{"formula": "LiC6", "sg": "P6/mmm", "case": "under -3% of biaxial strain in the (0001) plane", "xc": "GFN1-xTB (tight binding)", "density of states within about 0.4 eV of the Fermi energy [states/eV per atom]": 0.190}
{"formula": "Si3C", "sg": "P3m1", "case": "(11-20) surface, 6.8 Å film", "xc": "PBEsol", "ionization potential [eV]": 4.7}
{"formula": "coloradoite (HgTe)", "case": "(110)-oriented surface, d_slab = 11.8 Å", "xc": "PBEsol", "ionization potential [eV]": 5.0, "expt.": "HgTe (F-43m): ionisation energy = 5.5 eV (photoelectric threshold)"}
{"formula": "trigonal ScInN₂", "sg": "P3m1", "xc": "PBEsol", "bulk elastic modulus [GPa]": 140}
{"formula": "monoclinic Cd₂AlGa₃Se₈", "sg": "C2", "xc": "LDA", "me* [m₀]": 0.14}
{"formula": "rhombohedral Cd₅SSe₄", "sg": "R3m", "xc": "RPBE", "calculated Eg^dir [eV]": 0.808}
{"formula": "cubic Zn₃CdO₄", "sg": "P4̄3m", "xc": "MACE-MPA-0+D3(BJ) (machine-learned potential)", "formation energy [eV/atom]": -1.4}
{"formula": "baddeleyite-type NbNO", "sg": "P2₁/c", "case": "(001)-oriented surface, d_slab = 10.3 Å", "xc": "PBE", "E_surf [J/m2]": 1.3}
{"formula": "L10 PtZn", "sg": "P4/mmm", "case": "Pd substituting for Pt, 6.25% Pd", "xc": "PBE", "density of states within about 0.4 eV of the Fermi energy [states/eV per atom]": 0.239}
{"formula": "Zr3PtS4Te4", "sg": "Pm", "case": "neutral Zr vacancy (site 2 of 3), 24-atom cell, from the pure elements", "xc": "r2SCAN+rVV10", "remark": "doubtful: it includes the strain energy of another functional's geometry", "E_form [eV]": 6.0}
{"formula": "orthorhombic Pb₄SSeTe₂", "sg": "Pmm2", "xc": "PBE", "formation energy [eV/atom]": -0.5}
{"formula": "hexagonal HfN", "sg": "P6₃/mmc", "xc": "PBEsol", "atomic volume [A^3/atom]": 11, "expt.": "HfN (Fm-3m): volume = 11.53 Å³/atom (diffraction)"}